First-principles data

With r²SCAN, we obtain for beta-zirconium monosilicide ([100] axis strained uniaxially by +1.5%) a unit cell dimension a of 3.830 Å, a unit-cell parameter b of 9.930 Å, a c lattice constant of 3.732 Å, a ρ of 5.583 g cm⁻³, a mean distance to the closest neighbouring atom of 2.590 Å and a minimum first-shell distance around Si of 2.433 Å. Experiment gives ZrSi (Cmcm) a = 3.764, b = 9.917, c = 3.748 Å (diffraction, on the paper's own axes). Experiment gives unstrained ZrSi (FeB type, Pnma) a density of 5.66 g/cm³.
With r²SCAN, we obtain for NiCr$_{4}$InSe$_{8}$ in F$\bar{4}$3m a unit cell dimension a of 10.60 Å, a ρ of 5.647 g cm⁻³, a mean distance to the closest neighbouring atom of 2.502 Å, a minimum first-shell distance around In of 2.558 Å and a longest In–X distance (X = first-shell neighbor) of 2.558 Å.
Calculations on Ga$_{2}$Ti$_{6}$O in Fm$\bar{3}$m with r²SCAN yield a unit cell dimension a of 8.091 Å, a ρ of 5.551 g cm⁻³ and a mean distance to the closest neighbouring atom of 2.270 Å.
Calculations on TiIrCuIn in F-43m (+1.6% biaxial strain in the (111) plane) with r²SCAN yield a unit cell dimension a of 6.328 Å, a ρ of 10.98 g cm⁻³, a mean distance to the closest neighbouring atom of 2.664 Å, a minimum first-shell distance around Cu of 2.678 Å, a longest Cu–X distance (X = first-shell neighbor) of 2.760 Å and a strain along the (111) plane normal of -1.371 %.
Calculations on MgYCu2 in P63/mmc with r²SCAN yield a unit cell dimension a of 4.516 Å, a c lattice constant of 8.386 Å, a ρ of 5.389 g cm⁻³ and a mean distance to the closest neighbouring atom of 2.739 Å.
With r²SCAN, we obtain for ZrTa3Pt2Ge4 in P1 a unit cell dimension a of 3.709 Å, a unit-cell parameter b of 5.596 Å, a c lattice constant of 8.829 Å, a ρ of 12.96 g cm⁻³ and a mean distance to the closest neighbouring atom of 2.551 Å.
Calculations on CS2 in P42/mnm (at 1.5 GPa) with r2SCAN+rVV10 yield a unit cell dimension a of 4.927 Å, a c lattice constant of 5.611 Å, a ρ of 1.856 g cm⁻³, a mean distance to the closest neighbouring atom of 1.549 Å, a minimum first-shell distance around C of 1.549 Å and a longest C–X distance (X = first-shell neighbor) of 1.549 Å. Measurements on CS2 (phase not stated) at ambient pressure find a density of 1.5539 g/cm³ (157.5 K).
Calculations on CuCo$_{2}$Hf$_{4}$ in R$\bar{3}$m with r²SCAN yield a unit cell dimension a of 4.432 Å, a c lattice constant of 21.28 Å, a ρ of 12.32 g cm⁻³, a mean distance to the closest neighbouring atom of 2.638 Å, a minimum first-shell distance around Co of 2.597 Å and a longest Co–X distance (X = first-shell neighbor) of 3.097 Å.
With r²SCAN, we obtain for MoTiGe in Pnma a unit cell dimension a of 6.789 Å, a unit-cell parameter b of 3.398 Å, a c lattice constant of 8.224 Å, a ρ of 7.579 g cm⁻³, a mean distance to the closest neighbouring atom of 2.567 Å and a minimum first-shell distance around Ge of 2.529 Å.
With r²SCAN, we obtain for HfTiNi2Cu2In2 in P-4m2 (P-4m2 order with 67% unlike pairs) a unit cell dimension a of 4.297 Å, a c lattice constant of 6.657 Å, a ρ of 9.463 g cm⁻³ and a mean distance to the closest neighbouring atom of 2.695 Å.
Calculations on PtNO$_{2}$F$_{6}$ in Cmmm (P = 6 GPa) with r2SCAN+D3(BJ) yield a unit cell dimension a of 6.137 Å, a unit-cell parameter b of 6.633 Å, a c lattice constant of 5.362 Å, a ρ of 5.403 g cm⁻³, a mean distance to the closest neighbouring atom of 1.663 Å and a minimum first-shell distance around O of 1.129 Å.
With r²SCAN, we obtain for NiRu$_{2}$IrLa$_{2}$ in C2/m a unit cell dimension a of 9.430 Å, a unit-cell parameter b of 5.105 Å, a c lattice constant of 5.389 Å, a ρ of 11.07 g cm⁻³, a mean distance to the closest neighbouring atom of 2.758 Å and a cell angle beta (conventional cell) of 122.3 degrees.
Calculations on Sn$_{4}$Ir in Ccce ([001] axis strained uniaxially by +1%) with r²SCAN yield a unit cell dimension a of 6.337 Å, a unit-cell parameter b of 11.58 Å, a c lattice constant of 6.367 Å, a ρ of 9.485 g cm⁻³, a mean distance to the closest neighbouring atom of 2.759 Å and a minimum first-shell distance around Ir of 2.759 Å.
Calculations on BiAgRb$_{2}$Br$_{6}$ in Fm$\bar{3}$m ([111] axis strained uniaxially by +1%) with r²SCAN yield a unit cell dimension a of 11.29 Å, a ρ of 4.467 g cm⁻³, a mean distance to the closest neighbouring atom of 3.036 Å, a minimum first-shell distance around Ag of 2.795 Å, a longest Ag–X distance (X = first-shell neighbor) of 2.795 Å and a mean lateral strain ε$_{lat}$ of -0.372 %.
Calculations on ScBiSn$_{2}$Se$_{2}$S$_{3}$ in Cm (+1.2% isotropic strain within the (001) plane) with HSE yield a unit cell dimension a of 13.09 Å, a unit-cell parameter b of 5.790 Å, a c lattice constant of 9.333 Å, a ρ of 4.989 g cm⁻³, a mean distance to the closest neighbouring atom of 2.614 Å and a minimum first-shell distance around Sc of 2.517 Å.
With r2SCAN+D3(BJ), we obtain for C$_{22}$H$_{14}$N$_{2}$ in P2$_{1}$/c a unit cell dimension a of 9.442 Å, a unit-cell parameter b of 5.192 Å, a c lattice constant of 15.14 Å, a ρ of 1.478 g cm⁻³, a mean distance to the closest neighbouring atom of 1.157 Å and a cell angle beta (conventional cell) of 112.0 degrees.
With GGA-PBEsol, we obtain for IrFeHf$_{2}$ in P4/mmm a unit cell dimension a of 4.478 Å, a c lattice constant of 3.216 Å, a ρ of 15.58 g cm⁻³ and a mean distance to the closest neighbouring atom of 2.757 Å.
Calculations on n = 2 Ruddlesden–Popper Ti$_{2}$Sr$_{3}$O$_{7}$ (-3% isotropic strain within the (110) plane) with r²SCAN yield a unit cell dimension a of 3.889 Å, a c lattice constant of 19.77 Å, a ρ of 5.232 g cm⁻³, a mean distance to the closest neighbouring atom of 2.071 Å, a minimum first-shell distance around Sr of 2.385 Å and a longest Sr–X distance (X = first-shell neighbor) of 2.826 Å. When unstrained Ti2Sr3O7 (I4/mmm) is measured, a = 3.899, c = 20.315 Å (295 K, powder XRD).
With GGA-PBEsol, we obtain for SnNi$_{3}$ in I4/mmm a unit cell dimension a of 3.752 Å, a c lattice constant of 7.072 Å, a ρ of 9.835 g cm⁻³ and a mean distance to the closest neighbouring atom of 2.578 Å.
Calculations on TiSe3 in Cmcm (-2.4% biaxial strain in the (010) plane) with r2SCAN+D3(BJ) yield a unit cell dimension a of 5.182 Å, a unit-cell parameter b of 18.70 Å, a c lattice constant of 3.463 Å, a ρ of 5.636 g cm⁻³, a mean distance to the closest neighbouring atom of 2.457 Å and a minimum first-shell distance around Se of 2.328 Å.
Calculations on MoReS3Se in P3m1 with rev-vdW-DF2 yield a unit cell dimension a of 3.237 Å, a c lattice constant of 12.25 Å, a ρ of 6.833 g cm⁻³, a mean distance to the closest neighbouring atom of 2.428 Å, a minimum first-shell distance around Se of 2.537 Å and a longest Se–X distance (X = first-shell neighbor) of 2.537 Å.
Calculations on Au$_{4}$PtCr$_{3}$ in P2/m ([100] axis strained uniaxially by -1.2%) with GGA-PBEsol yield a unit cell dimension a of 5.528 Å, a unit-cell parameter b of 3.964 Å, a c lattice constant of 5.631 Å, a ρ of 15.33 g cm⁻³, a mean distance to the closest neighbouring atom of 2.742 Å and a minimum first-shell distance around Pt of 2.764 Å.
Calculations on Hg$_{3}$Zn$_{4}$Se$_{3}$Te$_{4}$ in R3m with r²SCAN yield a unit cell dimension a of 4.317 Å, a c lattice constant of 75.11 Å, a ρ of 6.617 g cm⁻³, a mean distance to the closest neighbouring atom of 2.616 Å, a minimum first-shell distance around Se of 2.457 Å and a longest Se–X distance (X = first-shell neighbor) of 2.650 Å.
With r²SCAN, we obtain for Ag$_{3}$GeS$_{4}$ in Pmn2$_{1}$ ([001] axis strained uniaxially by -1%) a unit cell dimension a of 7.790 Å, a unit-cell parameter b of 6.927 Å, a c lattice constant of 6.588 Å, a ρ of 4.899 g cm⁻³, a mean distance to the closest neighbouring atom of 2.330 Å and a minimum first-shell distance around Ge of 2.228 Å.